Computed values

Crystal; Space group; Case; Functional; Average volume per atom [Å3/atom]; measured
wurtzite MgTe; -; -; LDA; 32.3; volume = 33.00 Å³/atom (diffraction)
TaMoCN; P3m1; -; AM05; 10.5; -
NbMo3; P4/mmm; -; PET-OMat-S (machine-learned potential); 16.3; -
Pt2Al3; P-3m1; uniaxial strain ε = +1% along [0001]; MACE-MPA-0 (machine-learned potential); 16.2; -